Relaxed structures from a DFT study of I on Si's site in Si (Fd-3m)

They can include metastable forms and reference structures, such as a clean host or a free molecule. Learned potentials proposed many of the starting structures, and made any amorphous part.

A periodic cell (ISi53, charge +1), relaxed in HSE06:
54
Lattice="8.1665 -8.1665 0 8.1665 0 8.1665 0 -8.1665 8.1665" pbc="T T T"
Si 4.76 -3.406 2.024
Si 7.197 -5.831 2.259
Si 2.329 -0.965 2.252
Si 8.825 -10.244 3.419
Si 6.09 -7.51 3.419
Si 3.401 -4.766 3.385
Si 7.487 -8.848 4.741
Si 4.759 -6.119 4.746
Si 10.198 -6.133 4.744
Si 2.049 -3.408 4.746
Si 7.469 -3.41 4.744
Si 4.755 -0.697 4.744
Si 8.813 -12.908 6.092
Si 6.126 -10.207 6.114
Si 11.557 -10.207 6.119
Si 3.425 -7.52 6.092
Si 8.841 -7.491 6.113
Si 6.127 -4.776 6.118
Si 7.258 -0.911 7.24
Si 2.214 -5.952 7.299
Si 7.482 -11.559 7.474
Si 4.776 -8.85 7.475
Si 10.2 -8.848 7.471
Si 7.485 -6.131 7.47
Si 12.913 -6.13 7.475
Si 4.753 -3.414 7.457
Si 10.203 -3.419 7.474
I 8.811 -15.685 8.834
Si 6.082 -12.894 8.803
Si 3.438 -10.25 8.803
Si 8.84 -10.203 8.836
Si 6.131 -7.492 8.837
Si 11.556 -7.49 8.836
Si 8.844 -4.776 8.836
Si 11.589 -12.911 8.898
Si 14.25 -10.249 8.89
Si 10.191 -11.554 10.202
Si 7.478 -8.855 10.191
Si 12.907 -8.844 10.2
Si 4.78 -6.141 10.202
Si 10.208 -6.125 10.19
Si 7.49 -3.425 10.2
Si 8.843 -7.49 11.542
Si 11.595 -15.64 11.588
Si 8.858 -12.904 11.589
Si 14.285 -12.934 11.577
Si 6.117 -10.215 11.551
Si 11.564 -10.215 11.576
Si 12.925 -11.575 12.932
Si 10.193 -8.844 12.903
Si 7.489 -6.14 12.903
Si 8.867 -10.248 14.25
Si 14.25 -15.633 14.25
Si 11.557 -12.942 14.283

A periodic cell (ISi53, net moment 1 μB), relaxed in HSE06:
54
Lattice="8.1665 -8.1665 0 8.1665 0 8.1665 0 -8.1665 8.1665" pbc="T T T"
Si 4.772 -3.392 2.043
Si 7.173 -5.819 2.264
Si 2.343 -0.996 2.262
Si 8.839 -10.248 3.444
Si 6.086 -7.494 3.445
Si 3.418 -4.749 3.418
Si 10.192 -6.14 4.721
Si 7.496 -8.838 4.756
Si 4.77 -6.108 4.787
Si 2.057 -3.397 4.785
Si 7.494 -3.376 4.782
Si 4.787 -0.671 4.782
Si 8.818 -12.909 6.108
Si 6.127 -10.204 6.119
Si 11.584 -10.194 6.142
Si 3.423 -7.515 6.108
Si 8.853 -7.48 6.126
Si 6.139 -4.746 6.144
Si 2.232 -5.932 7.289
Si 7.364 -0.809 7.323
Si 7.484 -11.548 7.486
Si 4.784 -8.849 7.487
Si 10.212 -8.841 7.48
Si 7.492 -6.121 7.479
Si 12.915 -6.127 7.472
Si 4.793 -3.371 7.499
Si 10.206 -3.421 7.471
Si 6.068 -12.882 8.806
Si 3.449 -10.265 8.806
Si 8.846 -10.192 8.85
Si 6.14 -7.486 8.849
Si 11.614 -12.885 8.869
Si 14.307 -10.192 8.887
Si 11.563 -7.477 8.851
Si 8.856 -4.77 8.851
I 9.036 -15.452 9.162
Si 10.195 -11.561 10.2
Si 7.482 -8.85 10.211
Si 12.923 -8.833 10.207
Si 4.769 -6.137 10.198
Si 10.225 -6.108 10.213
Si 7.5 -3.41 10.207
Si 11.611 -15.66 11.599
Si 8.84 -12.885 11.602
Si 14.29 -12.932 11.57
Si 6.127 -10.203 11.589
Si 11.569 -10.209 11.571
Si 8.852 -7.479 11.555
Si 12.928 -11.573 12.926
Si 10.204 -8.842 12.909
Si 7.491 -6.129 12.911
Si 14.293 -15.633 14.288
Si 11.554 -12.947 14.27
Si 8.87 -10.208 14.286

A periodic cell (ISi53, charge -1, net moment 2 μB), relaxed in HSE06:
54
Lattice="8.1665 -8.1665 0 8.1665 0 8.1665 0 -8.1665 8.1665" pbc="T T T"
Si 4.767 -3.398 2.026
Si 7.166 -5.797 2.232
Si 2.368 -1.004 2.232
Si 8.873 -10.254 3.431
Si 6.078 -7.458 3.431
Si 3.412 -4.754 3.415
Si 7.517 -8.815 4.689
Si 10.182 -6.152 4.689
Si 4.747 -6.118 4.784
Si 2.047 -3.419 4.783
Si 7.483 -3.386 4.778
Si 4.779 -0.683 4.781
Si 8.832 -12.926 6.113
Si 6.15 -10.18 6.075
Si 11.576 -10.215 6.139
Si 3.403 -7.5 6.114
Si 8.848 -7.483 6.108
Si 6.119 -4.755 6.137
Si 2.184 -5.978 7.307
Si 7.339 -0.836 7.291
Si 7.488 -11.541 7.451
Si 4.789 -8.843 7.453
Si 10.207 -8.841 7.462
Si 7.491 -6.125 7.462
Si 12.912 -6.121 7.453
Si 4.764 -3.402 7.504
Si 10.211 -3.424 7.452
Si 6.065 -12.862 8.779
Si 3.469 -10.269 8.777
Si 8.842 -10.196 8.836
Si 6.138 -7.491 8.837
Si 11.563 -7.477 8.835
Si 8.856 -4.771 8.836
Si 11.571 -12.927 8.86
Si 14.287 -10.211 8.859
I 8.803 -15.696 9.33
Si 10.189 -11.566 10.191
Si 7.479 -8.855 10.203
Si 12.936 -8.821 10.19
Si 4.765 -6.145 10.188
Si 10.221 -6.113 10.202
Si 7.51 -3.397 10.189
Si 14.294 -12.93 11.546
Si 11.571 -10.205 11.547
Si 11.614 -15.676 11.59
Si 8.825 -12.886 11.591
Si 6.12 -10.212 11.583
Si 8.848 -7.483 11.553
Si 12.934 -11.567 12.906
Si 10.211 -8.844 12.903
Si 7.487 -6.121 12.905
Si 11.548 -12.953 14.24
Si 14.29 -15.636 14.274
Si 8.867 -10.213 14.27

A periodic cell (ISi53, charge +1, net moment 2 μB), relaxed in HSE06:
54
Lattice="8.1665 -8.1665 0 8.1665 0 8.1665 0 -8.1665 8.1665" pbc="T T T"
Si 4.764 -3.399 2.042
Si 7.225 -5.885 2.241
Si 2.278 -0.95 2.241
Si 8.806 -10.261 3.433
Si 6.073 -7.526 3.432
Si 3.398 -4.768 3.395
Si 10.185 -6.147 4.735
Si 7.483 -8.85 4.765
Si 4.758 -6.112 4.766
Si 2.051 -3.409 4.764
Si 7.48 -3.396 4.756
Si 4.766 -0.685 4.754
Si 8.798 -12.916 6.085
Si 6.11 -10.223 6.113
Si 11.569 -10.201 6.123
Si 3.415 -7.534 6.087
Si 8.842 -7.492 6.121
Si 6.131 -4.761 6.125
Si 7.237 -0.936 7.192
Si 2.226 -5.937 7.275
Si 7.48 -11.557 7.481
Si 4.775 -8.854 7.48
Si 10.2 -8.853 7.466
Si 7.48 -6.133 7.464
Si 12.905 -6.138 7.471
Si 4.77 -3.392 7.468
Si 10.199 -3.433 7.467
Si 6.066 -12.896 8.805
Si 3.435 -10.267 8.803
Si 8.84 -10.2 8.837
Si 6.131 -7.492 8.836
Si 11.548 -7.49 8.835
Si 8.843 -4.785 8.833
Si 11.602 -12.898 8.862
Si 14.273 -10.228 8.877
I 8.928 -15.551 9.008
Si 10.189 -11.565 10.183
Si 7.474 -8.857 10.191
Si 12.905 -8.847 10.185
Si 4.766 -6.145 10.183
Si 10.207 -6.124 10.193
Si 7.485 -3.431 10.187
Si 8.841 -7.493 11.536
Si 11.591 -15.644 11.583
Si 8.857 -12.904 11.587
Si 14.275 -12.938 11.559
Si 6.125 -10.205 11.573
Si 11.564 -10.223 11.557
Si 12.916 -11.583 12.916
Si 10.193 -8.852 12.885
Si 7.482 -6.142 12.886
Si 14.259 -15.628 14.248
Si 8.876 -10.243 14.248
Si 11.554 -12.952 14.27

A periodic cell (ISi53, charge +1), relaxed in HSE06 with forces of up to 0.21 eV/Å left:
54
Lattice="8.1665 -8.1665 0 8.1665 0 8.1665 0 -8.1665 8.1665" pbc="T T T"
Si 4.76 -3.406 2.037
Si 7.213 -5.827 2.246
Si 2.338 -0.958 2.247
Si 8.833 -10.244 3.42
Si 6.091 -7.499 3.418
Si 3.399 -4.768 3.391
Si 7.488 -8.845 4.736
Si 10.198 -6.133 4.747
Si 7.471 -3.41 4.746
Si 4.754 -0.693 4.746
Si 4.757 -6.116 4.752
Si 2.051 -3.409 4.753
Si 8.809 -12.912 6.098
Si 6.126 -10.207 6.103
Si 11.559 -10.205 6.123
Si 3.421 -7.524 6.098
Si 8.841 -7.491 6.112
Si 6.128 -4.773 6.122
Si 7.221 -0.947 7.198
Si 2.197 -5.969 7.321
Si 7.478 -11.556 7.47
Si 4.778 -8.855 7.471
Si 10.2 -8.845 7.472
Si 7.487 -6.132 7.471
Si 12.916 -6.124 7.475
Si 4.746 -3.42 7.464
Si 10.208 -3.417 7.474
I 8.794 -15.706 8.84
Si 6.079 -12.884 8.808
Si 3.448 -10.254 8.807
Si 8.839 -10.203 8.833
Si 6.13 -7.493 8.834
Si 11.558 -7.486 8.835
Si 8.847 -4.775 8.835
Si 11.583 -12.916 8.906
Si 14.245 -10.254 8.89
Si 10.191 -11.547 10.205
Si 7.478 -8.855 10.188
Si 12.91 -8.837 10.199
Si 4.786 -6.141 10.204
Si 10.209 -6.124 10.191
Si 7.495 -3.423 10.198
Si 8.842 -7.49 11.54
Si 11.598 -15.639 11.588
Si 8.859 -12.899 11.59
Si 14.29 -12.931 11.575
Si 6.122 -10.209 11.557
Si 11.568 -10.21 11.575
Si 12.925 -11.575 12.927
Si 10.194 -8.842 12.9
Si 7.49 -6.139 12.9
Si 14.249 -15.627 14.247
Si 8.873 -10.249 14.246
Si 11.56 -12.939 14.281

A periodic cell (ISi53, charge -1), relaxed in HSE06:
54
Lattice="8.1665 -8.1665 0 8.1665 0 8.1665 0 -8.1665 8.1665" pbc="T T T"
Si 4.752 -3.407 2.029
Si 7.15 -5.795 2.281
Si 2.37 -1.021 2.282
Si 8.84 -10.263 3.442
Si 6.069 -7.492 3.442
Si 3.403 -4.764 3.42
Si 7.495 -8.839 4.74
Si 10.191 -6.141 4.693
Si 4.744 -6.12 4.804
Si 2.045 -3.42 4.801
Si 7.496 -3.377 4.776
Si 4.789 -0.668 4.783
Si 8.802 -12.942 6.118
Si 6.124 -10.207 6.108
Si 11.586 -10.201 6.135
Si 3.387 -7.531 6.119
Si 8.854 -7.478 6.114
Si 6.13 -4.744 6.135
Si 2.211 -5.951 7.324
Si 12.92 -6.152 7.439
Si 10.181 -3.418 7.435
Si 7.529 -0.653 7.424
Si 7.475 -11.555 7.481
Si 4.774 -8.858 7.481
Si 10.212 -8.845 7.469
Si 7.487 -6.119 7.468
Si 4.811 -3.351 7.505
Si 6.054 -12.901 8.788
Si 3.426 -10.279 8.784
Si 8.842 -10.194 8.844
Si 14.361 -10.141 8.824
Si 6.136 -7.49 8.841
Si 11.567 -7.481 8.843
Si 8.851 -4.766 8.843
Si 11.629 -12.868 8.852
I 9.149 -15.341 9.377
Si 10.202 -11.56 10.194
Si 7.474 -8.857 10.211
Si 12.943 -8.848 10.184
Si 4.771 -6.131 10.191
Si 10.21 -6.123 10.205
Si 7.486 -3.391 10.185
Si 11.624 -15.663 11.594
Si 8.838 -12.877 11.594
Si 14.297 -12.932 11.557
Si 6.11 -10.218 11.583
Si 11.569 -10.201 11.558
Si 8.844 -7.488 11.566
Si 12.921 -11.579 12.916
Si 10.189 -8.87 12.914
Si 7.464 -6.142 12.917
Si 14.318 -15.697 14.299
Si 11.544 -12.959 14.263
Si 8.804 -10.19 14.292

A periodic cell (ISi53, net moment 3 μB), relaxed in HSE06:
54
Lattice="8.1665 -8.1665 0 8.1665 0 8.1665 0 -8.1665 8.1665" pbc="T T T"
Si 4.757 -3.408 2.04
Si 7.252 -5.899 2.203
Si 2.268 -0.916 2.198
Si 8.833 -10.239 3.416
Si 6.091 -7.499 3.419
Si 3.395 -4.771 3.413
Si 7.5 -8.833 4.728
Si 10.182 -6.151 4.718
Si 4.759 -6.124 4.763
Si 2.041 -3.405 4.76
Si 7.478 -3.398 4.764
Si 4.766 -0.688 4.764
Si 8.797 -12.901 6.074
Si 6.127 -10.206 6.092
Si 11.568 -10.214 6.13
Si 3.429 -7.536 6.077
Si 8.844 -7.489 6.115
Si 6.118 -4.763 6.13
Si 2.388 -5.777 7.091
Si 7.281 -0.893 7.228
Si 7.477 -11.552 7.469
Si 4.781 -8.856 7.469
Si 10.205 -8.847 7.46
Si 7.487 -6.127 7.459
Si 12.91 -6.131 7.462
Si 4.771 -3.393 7.486
Si 10.205 -3.427 7.459
Si 6.069 -12.888 8.805
Si 3.445 -10.266 8.801
Si 8.84 -10.197 8.832
Si 6.136 -7.493 8.83
Si 11.556 -7.485 8.833
Si 8.848 -4.777 8.832
Si 11.6 -12.9 8.863
Si 14.282 -10.217 8.859
I 8.905 -15.582 9.076
Si 10.188 -11.566 10.181
Si 7.475 -8.858 10.194
Si 12.924 -8.835 10.182
Si 4.767 -6.145 10.179
Si 10.213 -6.12 10.191
Si 7.497 -3.409 10.181
Si 14.284 -12.933 11.542
Si 11.568 -10.217 11.542
Si 8.845 -7.489 11.538
Si 11.599 -15.653 11.584
Si 8.846 -12.9 11.586
Si 6.121 -10.211 11.576
Si 12.924 -11.577 12.904
Si 10.202 -8.853 12.884
Si 7.482 -6.131 12.885
Si 8.873 -10.232 14.249
Si 14.271 -15.63 14.251
Si 11.554 -12.951 14.255

A periodic cell (ISi53, net moment 1 μB), relaxed in HSE06 with forces of up to 0.11 eV/Å left:
54
Lattice="8.1665 -8.1665 0 8.1665 0 8.1665 0 -8.1665 8.1665" pbc="T T T"
I 8.652 -7.683 0.968
Si 4.769 -3.399 2.021
Si 7.207 -5.813 2.239
Si 2.345 -0.959 2.233
Si 8.863 -10.249 3.416
Si 6.086 -7.469 3.414
Si 3.411 -4.758 3.395
Si 7.508 -8.826 4.695
Si 10.211 -6.121 4.724
Si 4.747 -6.122 4.76
Si 2.046 -3.422 4.761
Si 7.48 -3.394 4.757
Si 4.772 -0.687 4.757
Si 8.835 -12.922 6.097
Si 6.145 -10.185 6.08
Si 11.566 -10.213 6.117
Si 3.41 -7.497 6.098
Si 8.852 -7.481 6.094
Si 6.12 -4.766 6.116
Si 2.197 -5.965 7.282
Si 7.292 -0.879 7.257
Si 7.493 -11.547 7.444
Si 4.784 -8.839 7.446
Si 10.211 -8.838 7.455
Si 7.495 -6.121 7.454
Si 12.929 -6.113 7.457
Si 4.742 -3.425 7.471
Si 10.22 -3.406 7.456
Si 6.09 -12.868 8.789
Si 14.248 -10.252 8.836
Si 3.464 -10.244 8.789
Si 8.844 -10.194 8.822
Si 6.139 -7.489 8.821
Si 11.569 -7.474 8.822
Si 8.86 -4.765 8.821
Si 11.564 -12.935 8.856
Si 10.203 -11.553 10.178
Si 7.483 -8.849 10.186
Si 12.938 -8.827 10.172
Si 4.779 -6.13 10.178
Si 10.222 -6.111 10.184
Si 7.507 -3.396 10.172
Si 14.3 -12.919 11.541
Si 11.58 -10.199 11.541
Si 8.852 -7.481 11.532
Si 11.619 -15.643 11.581
Si 8.857 -12.878 11.583
Si 6.125 -10.208 11.555
Si 12.94 -11.559 12.9
Si 10.215 -8.836 12.886
Si 7.497 -6.118 12.885
Si 14.283 -15.621 14.248
Si 8.88 -10.218 14.247
Si 11.575 -12.926 14.26

A periodic cell (ISi53, charge +3), relaxed in DD-RSH-CAM:
54
Lattice="8.1665 -8.1665 0 8.1665 0 8.1665 0 -8.1665 8.1665" pbc="T T T"
Si 4.767 -3.399 2.038
Si 7.288 -5.939 2.259
Si 2.237 -0.874 2.263
Si 8.776 -10.235 3.433
Si 6.093 -7.561 3.435
Si 3.399 -4.768 3.372
Si 4.779 -6.094 4.728
Si 2.072 -3.387 4.726
Si 7.464 -3.409 4.728
Si 4.757 -0.702 4.729
Si 7.482 -8.851 4.808
Si 10.208 -6.123 4.802
Si 8.82 -12.877 6.075
Si 11.558 -10.19 6.114
Si 3.456 -7.518 6.076
Si 8.847 -7.486 6.141
Si 6.143 -4.774 6.114
Si 6.115 -10.22 6.154
Si 2.302 -5.868 7.256
Si 7.23 -0.931 7.268
Si 4.77 -3.396 7.425
Si 7.506 -11.552 7.5
Si 4.786 -8.827 7.5
Si 10.207 -8.845 7.476
Si 7.489 -6.123 7.476
Si 12.908 -6.142 7.5
Si 10.189 -3.418 7.501
I 8.86 -15.641 8.749
Si 6.098 -12.906 8.813
Si 3.43 -10.231 8.813
Si 8.855 -10.19 8.847
Si 6.147 -7.477 8.848
Si 11.549 -7.494 8.85
Si 8.84 -4.781 8.849
Si 11.627 -12.873 8.914
Si 14.239 -10.259 8.923
Si 10.209 -11.529 10.203
Si 12.881 -8.853 10.208
Si 7.495 -8.839 10.191
Si 4.808 -6.121 10.202
Si 10.204 -6.128 10.193
Si 7.483 -3.447 10.207
Si 6.134 -10.199 11.539
Si 8.848 -7.484 11.55
Si 11.6 -15.583 11.6
Si 8.91 -12.903 11.598
Si 14.286 -12.928 11.611
Si 11.568 -10.216 11.611
Si 10.189 -8.828 12.913
Si 7.506 -6.142 12.913
Si 12.928 -11.571 12.957
Si 14.242 -15.618 14.248
Si 8.876 -10.255 14.248
Si 11.572 -12.924 14.319

A periodic cell (ISi53, charge +2, net moment 1 μB), relaxed in DD-RSH-CAM:
54
Lattice="8.1665 -8.1665 0 8.1665 0 8.1665 0 -8.1665 8.1665" pbc="T T T"
Si 4.767 -3.399 2.04
Si 7.228 -5.864 2.263
Si 2.303 -0.936 2.262
Si 8.805 -10.24 3.431
Si 6.093 -7.53 3.431
Si 3.402 -4.764 3.388
Si 4.77 -6.106 4.746
Si 2.061 -3.397 4.746
Si 7.471 -3.403 4.746
Si 4.763 -0.695 4.746
Si 7.494 -8.841 4.777
Si 10.202 -6.129 4.774
Si 8.814 -12.891 6.09
Si 6.125 -10.209 6.126
Si 11.563 -10.198 6.123
Si 3.443 -7.521 6.09
Si 8.848 -7.484 6.135
Si 6.135 -4.769 6.122
Si 2.256 -5.912 7.282
Si 7.262 -0.903 7.269
Si 7.496 -11.544 7.488
Si 4.791 -8.837 7.488
Si 10.208 -8.845 7.475
Si 7.489 -6.123 7.475
Si 12.909 -6.132 7.489
Si 4.765 -3.402 7.452
Si 10.2 -3.422 7.488
I 8.842 -15.657 8.801
Si 6.086 -12.888 8.806
Si 3.445 -10.245 8.805
Si 8.85 -10.189 8.844
Si 6.146 -7.482 8.844
Si 11.551 -7.486 8.844
Si 8.847 -4.78 8.844
Si 11.609 -12.891 8.914
Si 14.251 -10.248 8.915
Si 10.201 -11.533 10.204
Si 7.488 -8.845 10.196
Si 12.893 -8.839 10.204
Si 4.802 -6.131 10.204
Si 10.211 -6.121 10.197
Si 7.494 -3.438 10.204
Si 8.848 -7.484 11.545
Si 11.604 -15.61 11.598
Si 8.886 -12.895 11.598
Si 14.289 -12.927 11.595
Si 6.13 -10.201 11.554
Si 11.571 -10.211 11.595
Si 12.929 -11.57 12.942
Si 10.195 -8.831 12.906
Si 7.502 -6.138 12.906
Si 14.254 -15.617 14.255
Si 11.567 -12.931 14.295
Si 8.88 -10.244 14.255

A periodic cell (ISi53, net moment 1 μB), relaxed in DD-RSH-CAM:
54
Lattice="8.1665 -8.1665 0 8.1665 0 8.1665 0 -8.1665 8.1665" pbc="T T T"
Si 4.773 -3.391 2.043
Si 7.175 -5.82 2.266
Si 2.342 -0.995 2.264
Si 8.836 -10.248 3.446
Si 6.085 -7.498 3.447
Si 3.418 -4.749 3.419
Si 10.193 -6.139 4.721
Si 7.496 -8.838 4.758
Si 4.771 -6.107 4.787
Si 2.058 -3.396 4.785
Si 7.493 -3.376 4.782
Si 4.787 -0.672 4.782
Si 8.817 -12.909 6.107
Si 6.126 -10.205 6.12
Si 11.583 -10.193 6.144
Si 3.423 -7.516 6.107
Si 8.853 -7.48 6.127
Si 6.14 -4.747 6.145
Si 2.236 -5.928 7.286
Si 7.363 -0.81 7.322
Si 7.485 -11.547 7.485
Si 4.784 -8.848 7.486
Si 10.211 -8.841 7.479
Si 7.492 -6.121 7.479
Si 12.914 -6.127 7.472
Si 4.794 -3.369 7.498
Si 10.206 -3.422 7.471
Si 6.069 -12.883 8.805
Si 3.449 -10.264 8.804
Si 8.845 -10.192 8.85
Si 6.14 -7.486 8.849
Si 11.615 -12.883 8.872
Si 14.307 -10.192 8.892
Si 11.562 -7.477 8.851
Si 8.855 -4.771 8.851
I 9.025 -15.464 9.148
Si 10.196 -11.559 10.199
Si 7.482 -8.851 10.21
Si 12.921 -8.833 10.208
Si 4.771 -6.137 10.198
Si 10.225 -6.108 10.213
Si 7.5 -3.411 10.208
Si 11.612 -15.657 11.599
Si 8.843 -12.884 11.603
Si 14.29 -12.932 11.572
Si 6.127 -10.203 11.59
Si 11.568 -10.21 11.573
Si 8.852 -7.479 11.554
Si 12.928 -11.573 12.927
Si 10.204 -8.841 12.907
Si 7.492 -6.129 12.909
Si 14.293 -15.631 14.288
Si 11.555 -12.947 14.271
Si 8.872 -10.208 14.286

A periodic cell (ISi53, charge -1, net moment 2 μB), relaxed in DD-RSH-CAM:
54
Lattice="8.1665 -8.1665 0 8.1665 0 8.1665 0 -8.1665 8.1665" pbc="T T T"
Si 4.767 -3.398 2.027
Si 7.172 -5.8 2.234
Si 2.364 -0.998 2.235
Si 8.869 -10.254 3.431
Si 6.079 -7.462 3.431
Si 3.411 -4.755 3.416
Si 7.517 -8.815 4.692
Si 10.182 -6.152 4.692
Si 4.748 -6.117 4.783
Si 2.048 -3.418 4.783
Si 7.482 -3.386 4.779
Si 4.779 -0.685 4.782
Si 8.83 -12.925 6.114
Si 6.149 -10.181 6.076
Si 11.575 -10.214 6.141
Si 3.404 -7.501 6.115
Si 8.848 -7.483 6.111
Si 6.12 -4.757 6.139
Si 2.187 -5.974 7.307
Si 7.333 -0.841 7.288
Si 7.489 -11.539 7.452
Si 4.791 -8.842 7.454
Si 10.206 -8.84 7.461
Si 7.491 -6.126 7.461
Si 12.911 -6.122 7.454
Si 4.764 -3.403 7.5
Si 10.211 -3.425 7.453
Si 6.066 -12.863 8.778
Si 3.468 -10.267 8.777
Si 8.843 -10.195 8.836
Si 6.139 -7.49 8.837
Si 11.561 -7.477 8.835
Si 8.855 -4.773 8.837
Si 11.573 -12.925 8.866
Si 14.284 -10.214 8.865
I 8.798 -15.701 9.291
Si 10.189 -11.563 10.19
Si 7.479 -8.855 10.202
Si 12.933 -8.821 10.19
Si 4.768 -6.145 10.188
Si 10.221 -6.113 10.201
Si 7.51 -3.4 10.189
Si 14.294 -12.93 11.548
Si 11.571 -10.205 11.55
Si 11.617 -15.671 11.593
Si 8.829 -12.883 11.594
Si 6.121 -10.211 11.583
Si 8.848 -7.483 11.552
Si 12.934 -11.567 12.906
Si 10.211 -8.843 12.902
Si 7.489 -6.122 12.904
Si 11.549 -12.952 14.242
Si 14.289 -15.633 14.275
Si 8.869 -10.214 14.271

A periodic cell (ISi53, charge +1, net moment 2 μB), relaxed in DD-RSH-CAM:
54
Lattice="8.1665 -8.1665 0 8.1665 0 8.1665 0 -8.1665 8.1665" pbc="T T T"
Si 4.764 -3.399 2.041
Si 7.227 -5.887 2.243
Si 2.276 -0.947 2.243
Si 8.803 -10.261 3.434
Si 6.074 -7.528 3.433
Si 3.398 -4.768 3.396
Si 10.185 -6.146 4.736
Si 7.483 -8.851 4.767
Si 4.759 -6.112 4.765
Si 2.052 -3.409 4.763
Si 7.479 -3.395 4.756
Si 4.766 -0.687 4.755
Si 8.798 -12.916 6.085
Si 6.11 -10.223 6.115
Si 11.568 -10.201 6.124
Si 3.416 -7.534 6.086
Si 8.842 -7.491 6.122
Si 6.132 -4.761 6.126
Si 7.236 -0.937 7.192
Si 2.229 -5.934 7.272
Si 7.481 -11.557 7.481
Si 4.775 -8.853 7.48
Si 10.2 -8.853 7.465
Si 7.48 -6.133 7.463
Si 12.905 -6.138 7.472
Si 4.772 -3.391 7.466
Si 10.199 -3.433 7.468
Si 6.068 -12.897 8.806
Si 3.434 -10.265 8.803
Si 8.839 -10.2 8.837
Si 6.132 -7.492 8.835
Si 11.546 -7.49 8.835
Si 8.842 -4.786 8.833
Si 11.603 -12.896 8.864
Si 14.274 -10.228 8.881
I 8.916 -15.567 8.992
Si 10.189 -11.563 10.183
Si 7.474 -8.858 10.19
Si 12.904 -8.847 10.186
Si 4.768 -6.144 10.182
Si 10.208 -6.124 10.193
Si 7.486 -3.433 10.188
Si 8.841 -7.493 11.534
Si 11.592 -15.641 11.585
Si 8.859 -12.903 11.588
Si 14.275 -12.938 11.56
Si 6.126 -10.205 11.573
Si 11.564 -10.223 11.559
Si 12.916 -11.583 12.917
Si 10.193 -8.851 12.883
Si 7.483 -6.142 12.884
Si 14.259 -15.626 14.248
Si 8.879 -10.242 14.248
Si 11.554 -12.951 14.271

A periodic cell (ISi53, charge +1), relaxed in DD-RSH-CAM:
54
Lattice="8.1665 -8.1665 0 8.1665 0 8.1665 0 -8.1665 8.1665" pbc="T T T"
Si 4.762 -3.403 2.031
Si 7.204 -5.833 2.251
Si 2.333 -0.963 2.251
Si 8.825 -10.246 3.42
Si 6.088 -7.509 3.419
Si 3.401 -4.766 3.389
Si 7.491 -8.844 4.739
Si 4.759 -6.118 4.75
Si 10.2 -6.131 4.747
Si 7.469 -3.416 4.742
Si 4.749 -0.697 4.743
Si 2.05 -3.409 4.751
Si 8.81 -12.911 6.094
Si 6.129 -10.204 6.109
Si 11.553 -10.204 6.123
Si 3.423 -7.524 6.094
Si 8.843 -7.488 6.114
Si 6.129 -4.779 6.122
Si 7.24 -0.929 7.218
Si 2.207 -5.96 7.309
Si 7.484 -11.553 7.471
Si 4.781 -8.848 7.472
Si 10.199 -8.844 7.473
Si 7.488 -6.132 7.473
Si 12.915 -6.126 7.474
Si 4.746 -3.42 7.454
Si 10.206 -3.417 7.473
I 8.796 -15.704 8.831
Si 6.083 -12.887 8.803
Si 3.445 -10.249 8.801
Si 8.843 -10.202 8.838
Si 6.132 -7.489 8.839
Si 11.557 -7.486 8.836
Si 8.847 -4.775 8.836
Si 11.584 -12.915 8.907
Si 14.244 -10.255 8.891
Si 10.194 -11.549 10.206
Si 7.479 -8.854 10.19
Si 12.906 -8.843 10.198
Si 4.785 -6.138 10.205
Si 10.21 -6.123 10.19
Si 7.49 -3.426 10.198
Si 8.843 -7.489 11.541
Si 11.593 -15.634 11.586
Si 8.863 -12.906 11.586
Si 14.287 -12.931 11.579
Si 6.121 -10.21 11.556
Si 11.567 -10.213 11.579
Si 12.927 -11.573 12.932
Si 10.193 -8.843 12.9
Si 7.489 -6.14 12.901
Si 14.244 -15.63 14.244
Si 8.869 -10.254 14.242
Si 11.56 -12.939 14.283

A periodic cell (ISi53, net moment 3 μB), relaxed in DD-RSH-CAM:
54
Lattice="8.1665 -8.1665 0 8.1665 0 8.1665 0 -8.1665 8.1665" pbc="T T T"
Si 4.757 -3.408 2.039
Si 7.257 -5.904 2.205
Si 2.263 -0.911 2.2
Si 8.83 -10.24 3.418
Si 6.09 -7.502 3.421
Si 3.394 -4.771 3.414
Si 7.5 -8.832 4.73
Si 10.182 -6.151 4.719
Si 4.76 -6.122 4.763
Si 2.043 -3.404 4.76
Si 7.476 -3.398 4.764
Si 4.766 -0.689 4.764
Si 8.796 -12.901 6.075
Si 6.126 -10.207 6.094
Si 11.567 -10.214 6.131
Si 3.429 -7.537 6.077
Si 8.844 -7.489 6.117
Si 6.118 -4.764 6.132
Si 2.39 -5.775 7.092
Si 7.279 -0.895 7.228
Si 7.477 -11.551 7.47
Si 4.782 -8.855 7.47
Si 10.205 -8.846 7.458
Si 7.488 -6.128 7.457
Si 12.91 -6.131 7.463
Si 4.771 -3.393 7.483
Si 10.205 -3.428 7.46
Si 6.071 -12.89 8.805
Si 3.443 -10.263 8.802
Si 8.841 -10.196 8.832
Si 6.137 -7.492 8.83
Si 11.555 -7.485 8.833
Si 8.848 -4.778 8.832
Si 11.602 -12.898 8.868
Si 14.28 -10.219 8.865
I 8.903 -15.587 9.041
Si 10.188 -11.563 10.181
Si 7.475 -8.858 10.193
Si 12.922 -8.834 10.182
Si 4.77 -6.146 10.179
Si 10.213 -6.12 10.19
Si 7.498 -3.412 10.182
Si 14.284 -12.933 11.544
Si 11.568 -10.217 11.544
Si 8.845 -7.489 11.536
Si 11.6 -15.65 11.585
Si 8.849 -12.899 11.588
Si 6.122 -10.211 11.576
Si 12.924 -11.577 12.904
Si 10.202 -8.851 12.883
Si 7.483 -6.132 12.885
Si 14.27 -15.628 14.252
Si 11.554 -12.951 14.257
Si 8.875 -10.232 14.25
